DFT results

Task: estimate the HSE06 result for LaRbS2 in R-3m, no. 166.
Answer: calculated band gap 3.50 eV
In experiments on LaRbS2 (R-3m), the band gap is 3.84 eV (doped, band edge in photoluminescence excitation).

Q: What does HSE06 give for AlGdO6W in P-31c, no. 163?
A: The calculated band gap is 4.65 eV.

Task: estimate the r²SCAN+U result for Li2Mn2O5 in C2/m, no. 12.
Answer: calculated band gap 1.85 eV

Task: estimate the HSE06 result for ordered RbI0.8Br0.2 in I4/m, no. 87.
Answer: calculated band gap 4.95 eV

Task: estimate the r²SCAN result for Cr2HN in P6_3/mmc, no. 194.
Answer: calculated band gap 0.00 eV

Q: What does r²SCAN+D4 give for C3FScTa4 in P-3m1, no. 164?
A: The calculated band gap is 0.00 eV.

Q: What does HSE06 give for K2MgH4 in I4/mmm?
A: The calculated band gap is 4.50 eV.

Q: What does GW (G0W0@r²SCAN) give for LiBF4 in Cmcm?
A: The calculated band gap is 14.57 eV.

Task: estimate the HSE06 result for BiKO6Ti2 in I4mm, no. 107.
Answer: calculated band gap 3.99 eV
Experimentally, K0.5Bi0.5TiO3 (alloy, P4mm) has an optical gap of 3.01 eV (ceramic, direct, (αhν)^2 plot, UV-visible Tauc plot).

Q: What does HSE06 give for BiI2Sn in R-3m, no. 166?
A: The calculated band gap is 0.00 eV.

Q: What does HSE06 give for Li2WO4-IV in C2/c?
A: The calculated band gap is 5.27 eV.
In experiments on Li2WO4 (R-3), the optical gap is 3.5 eV (indirect-transition Tauc fit, Kubelka-Munk Tauc plot).

Task: estimate the GGA-PBE result for ClDyS in P2_1/c, no. 14 (remark: 4f levels left out).
Answer: calculated band gap 2.86 eV

Q: What does r²SCAN+U give for CaCoLa2O6 in R-3, no. 148?
A: The calculated band gap is 1.97 eV.

Task: estimate the r²SCAN result for TiP2 (titanium diphosphide) in C2/m, no. 12.
Answer: calculated band gap 0.00 eV

Q: What does r²SCAN give for Li3AlF6 (lithium aluminum hexafluoride) in R-3, no. 148?
A: The calculated band gap is 9.38 eV.

Task: estimate the DD-r²SCANH with spin-orbit coupling result for In2Se4Sr in I422, no. 97.
Answer: calculated band gap 3.04 eV

Q: What does DD-RSH-CAM with spin-orbit coupling give for InNaS2 in R-3m, no. 166?
A: The calculated band gap is 3.45 eV.
Measurements on it find a band gap of 2.3 eV.

Q: What does HSE06 give for AgKS in P6_3/mmc, no. 194?
A: The calculated band gap is 1.38 eV.

Q: What does r²SCAN give for CuInTe2 (copper indium ditelluride) in I-42d, no. 122?
A: The calculated band gap is 0.43 eV.
Measurements on it find a band gap of 0.97 eV (single crystal, 300 K, direct, n-type, In-annealed, optical absorption).

Q: What does HSE06 give for Bi2LaLi3 in P-3m1, no. 164?
A: The calculated band gap is 0.32 eV.

Q: What does DD-r²SCANH with spin-orbit coupling give for O8P3Rb in P1, no. 1?
A: The calculated band gap is 10.21 eV.

Task: estimate the r²SCAN result for AgYS2 in I41md.
Answer: calculated band gap 1.30 eV

Q: What does GGA-PBE give for Au2Lu in I4/mmm, no. 139?
A: The calculated band gap is 0.00 eV.

Q: What does HSE06 give for Ba4Nb2O9 in P-3m1, no. 164?
A: The calculated band gap is 4.49 eV.

Q: What does r²SCAN give for LuCoSi in P4/nmm?
A: The calculated band gap is 0.00 eV.

Q: What does r²SCAN+D4 give for AsBiS2Te in P2_1/c, no. 14?
A: The calculated band gap is 1.39 eV.

Task: estimate the r²SCAN+D4 result for C6H2O2Cl4 in P2_1/c, no. 14.
Answer: calculated band gap 3.29 eV

Task: estimate the HSE06 result for KSbS2 in C2/c.
Answer: calculated band gap 2.34 eV
Experimentally, KSbS2 (C2/c) has a band gap of 1.67 eV (polycrystal, 300 K, database entry flagged as not calculated).

Task: estimate the HSE06 result for Au3Cs3Sb2 in Cmcm, no. 63.
Answer: calculated band gap 1.72 eV

Task: estimate the r²SCAN result for AgF6MgSc in Imma, no. 74.
Answer: calculated band gap 3.57 eV

Task: estimate the GGA-PBE result for B6Be4Ca2Ge3 in P4/mmm, no. 123.
Answer: calculated band gap 0.00 eV

Task: estimate the HSE06 result for InOCl (indium oxide chloride) in Pmmn, no. 59.
Answer: calculated band gap 3.83 eV